compound & space group & case & theory & remark & top zone-centre optical mode [cm⁻¹] & experiment \\
\hline
WMoS4 & P-6m2 & -1% uniaxial strain along [1-100] & PBE+D3(BJ) & without LO-TO splitting & 469 & - \\
wurtzite MgTe & - & -1.5% (0001) biaxial strain & MACE-MPA-0+D3(BJ) (machine-learned potential) & without LO-TO splitting & 266 & - \\
orthorhombic RbY$_{2}$CuS$_{4}$ & Cmcm, orthorhombic & - & PBEsol & without LO-TO splitting & 335 & - \\
rhombohedral MoSTe & R3m, rhombohedral & +2.4% (0001) biaxial strain & PET-OMat-S+D3(BJ) (machine-learned potential) & without LO-TO splitting & 412 & - \\
tetragonal Fe$_{2}$Co$_{3}$Pt$_{7}$Ni$_{2}$ & P4mm, tetragonal & - & EAM (force field) & without LO-TO splitting & 244 & - \\
cubic Cu$_{2}$AuAl & Fm-3m, cubic & under 7.5 GPa & EAM (force field) & without LO-TO splitting & 281 & - \\
NaGa4 & I4/mmm & +1% uniaxial strain along [001] & PBEsol & without LO-TO splitting & 242 & - \\
In2AlAs3 & I-4m2 & -2.4% biaxial strain in the (110) plane & r2SCAN & without LO-TO splitting & 353 & - \\
HgZnPt2F12 & P-1 & - & PET-MAD-S 1.6 (machine-learned potential) & without LO-TO splitting & 609 & - \\
AuIn3 & Pm-3n & - & PET-OMat-S (machine-learned potential) & without LO-TO splitting & 182 & - \\
cubic NiSi$_{2}$ & Fm-3m, cubic & under 3 GPa & PET-MAD-S 1.6 (machine-learned potential) & without LO-TO splitting & 340 & - \\
tetragonal GaAlP$_{2}$ & P-4m2, tetragonal & - & PBEsol & without LO-TO splitting & 434 & - \\
LuGa2AlO6 & R3 & - & SevenNet-l3i5 (machine-learned potential) & without LO-TO splitting & 647 & - \\
Al3In & I4/mmm & +2% biaxial strain in the (001) plane, other dimensions held & PBEsol & without LO-TO splitting & 237 & - \\
WZ InP & - & under +4.5% shear between [11-20] and [1-100] & Vashishta (force field) & without LO-TO splitting & 353 & unstrained InP (zinc blende (B3), F-43m): highest zone-centre phonon = 306.9 cm⁻¹ (confocal micro-Raman) \\
Mg4HfSnSi2N8 & P1 & - & PET-OMat-S (machine-learned potential) & without LO-TO splitting & 822 & - \\
HfSeTe & - & sheet, +3% biaxial strain in its plane & PET-OMat-S (machine-learned potential) & without LO-TO splitting & 189 & - \\
trigonal In$_{2}$AlP$_{2}$As & P3m1, trigonal & - & PBE & without LO-TO splitting & 411 & - \\
orthorhombic Ti$_{5}$Nb & Pmmm, orthorhombic & - & PET-MAD-S 1.6 (machine-learned potential) & doubtful: it relaxed to a cell whose proportions differ from the given one's by over 8%; without LO-TO splitting & 204 & - \\
orthorhombic Cd$_{3}$Hg$_{3}$Zn$_{2}$Se$_{8}$ & Cmm2, orthorhombic & +0.8% (001) biaxial strain & PBEsol & without LO-TO splitting & 207 & - \\
half-Heusler TaFeSb & F-43m, cubic & -1% (001) biaxial strain & PBEsol & without LO-TO splitting & 285 & - \\
trigonal Sc$_{2}$Al$_{5}$BN$_{8}$ & P3m1, trigonal & - & MACE-MPA-0 (machine-learned potential) & without LO-TO splitting & 1058 & - \\
tetragonal CsNdO$_{2}$ & I4$_{1}$/amd, tetragonal & - & MACE-MPA-0 (machine-learned potential) & without LO-TO splitting & 435 & - \\
tetragonal NaCuS & P4/nmm, tetragonal & +1% (001) biaxial strain & PET-MAD-S 1.6 (machine-learned potential) & without LO-TO splitting & 261 & - \\
MoTe$_{2}$ & - & two-dimensional crystal, -2.4% in-plane biaxial strain & LDA & without LO-TO splitting & 301 & - \\
wurtzite AlN & P6$_{3}$mc, hexagonal & under uniaxial strain of -2.4% in the [11-20] direction & PBEsol & without LO-TO splitting & 723 & AlN (F-43m): highest zone-centre phonon = 646 cm⁻¹ (film, infrared spectroscopic ellipsometry) \\
Ge5HfN8 & R-3m & - & SevenNet-l3i5+D3(BJ) (machine-learned potential) & without LO-TO splitting & 793 & - \\
Cu2ScAlO4 & P-3m1 & on the lattice of Cu2GaAlO4 & PBEsol & without LO-TO splitting & 815 & - \\
cuprite-type Ag$_{2}$O & - & +0.8% (001) biaxial strain & PBEsol & without LO-TO splitting & 569 & unstrained Ag2O (Pn-3m): highest zone-centre phonon = 540 cm⁻¹ (powder, 300 K, far-infrared absorption) \\
rhombohedral InGaSe$_{2}$ & R3m, rhombohedral & - & optB88-vdW & without LO-TO splitting & 254 & - \\
KNaZn2F6 & Fm-3m & at 12 GPa & PET-OMAD-S (machine-learned potential) & without LO-TO splitting & 652 & - \\
KAsO2 & Pbcm & - & PBEsol & without LO-TO splitting & 824 & - \\